Simulation summary

crystal & symmetry & theory & remark & result & experiment \\
\hline
tetragonal Sr$_{3}$Cu$_{2}$Sc$_{2}$O$_{5}$S$_{2}$ & I4/mmm & r²SCANh & - & formation energy -2.7 eV per atom & - \\
hexagonal Be$_{3}$Al$_{2}$Si$_{6}$O$_{18}$ & P6/mcc & BEEF-vdW & - & volume 12 Å³ per atom & volume = 11.64 Å³/atom (diffraction) \\
monoclinic Al$_{2}$Mo$_{3}$O$_{12}$ & - & revPBE+D3 & D3 may have made this false & formation energy -2.2 eV per atom & - \\
α-Zn$_{3}$P$_{2}$ & P4$_{2}$/nmc & BEEF-vdW, with its ensemble's spread & - & formation energy -0.2 eV per atom & formation enthalpy = -173 kJ/mol (give or take 0.022, from black phosphorus, at 298 K, from electromotive forces of galvanic cells) \\
FeB-type LaSi & - & revPBE & - & net magnetic moment 0.0 μB per atom & - \\
ErFeO$_{3}$ orthoferrite & - & r²SCANh & 4f moments left out & spin moment of Fe 3.92 μB & ordered moment = 4.6 μB (for Fe, 43 K) \\
gray As & R-3m & optB88-vdW & - & lattice constant a 3.806 Å; lattice constant c 11.002 Å & a = 3.76, c = 10.548 Å (α (metallic, rhombohedral), 299 K) \\
orthorhombic GdMnO$_{3}$ & Pnma & r²SCAN+D3 & - & volume 11 Å³ per atom & volume = 11.59 Å³/atom (diffraction) \\
monoclinic Tl$_{2}$Hg$_{3}$S$_{4}$ & C2/c & SCAN & - & volume 27 Å³ per atom & volume = 25.07 Å³/atom (293 K, diffraction) \\
D022 TaPd$_{3}$ & I4/mmm & r²SCAN & - & volume 15 Å³ per atom & volume = 15.01 Å³/atom (diffraction) \\
orthorhombic BaEr$_{2}$ZnO$_{5}$ & Pnma & r²SCAN+D3 & - & formation energy -3.3 eV per atom & - \\
trigonal MnBr$_{2}$ & P$\bar{3}$m1 & r²SCAN & - & formation energy -1.2 eV per atom & formation enthalpy = -1.31 eV/atom (trigonal, 298 K) \\
MAX-phase Ti$_{2}$GaN & - & r²SCAN & - & formation energy -1.3 eV per atom & - \\
hexagonal Pd$_{2}$Si & - & rVV10 & - & formation energy -0.6 eV per atom & formation enthalpy = -240 kJ/mol (298 K) \\
stibnite-type Bi$_{2}$S$_{3}$ & - & r²SCAN-L & - & volume 26 Å³ per atom & volume = 25.35 Å³/atom (diffraction) \\
D023 ZrAl$_{3}$ & I4/mmm & OFR2 & - & volume 17 Å³ per atom & volume = 17.34 Å³/atom (diffraction) \\
orthorhombic YNiC$_{2}$ & Amm2 & r²SCANh & - & volume 12 Å³ per atom & - \\
2H-WSe$_{2}$ & - & PBE+D3 & without LO-TO splitting & highest zone-center phonon frequency 306 cm⁻¹ & highest zone-centre phonon = 310 cm⁻¹ (resonant Raman scattering) \\
half-Heusler MnNiSb & F$\bar{4}$3m & RPBE & - & longitudinal speed of sound 4.69 km/s; transverse speed of sound 2.53 km/s; Debye temperature 322 K & Debye temperature = 312 K (bulk value, inelastic neutron scattering) \\
CdI2-type CoBr$_{2}$ & - & r²SCAN+D3 & D3 may have made this false & spin moment of Co 2.58 μB & ordered moment = 2.86 μB (for Co, 4.2 K) \\
vuorelainenite (MnV$_{2}$O$_{4}$) & - & HSE & - & spin moment of Mn 4.03 μB; spin moment of V 1.56 μB & ordered moment = 4.2 μB (for Mn, roughly, at 5 K, by neutron diffraction, on a powder), ordered moment = 1.3 μB (for V, roughly, at 5 K, by neutron diffraction, on a powder) \\
orthorhombic CeSi & Pnma & PBE+D3 & - & formation energy -0.6 eV per atom & - \\
ferroelectric NaNO$_{2}$ & - & BEEF-vdW & - & isotropic shear modulus 12.4 GPa; isotropic Young's modulus 32.4 GPa; isotropic Poisson's ratio 0.302; elastic constant C11 34.2 GPa; elastic constant C12 18.8 GPa; elastic constant C13 13.3 GPa & - \\
orthorhombic Ni$_{3}$V$_{2}$O$_{8}$ & Cmce & PBE0 & - & calculated least direct gap 4.93 eV & band gap = 2.29 eV (Kagome staircase, single crystal, 300 K, optical absorption) \\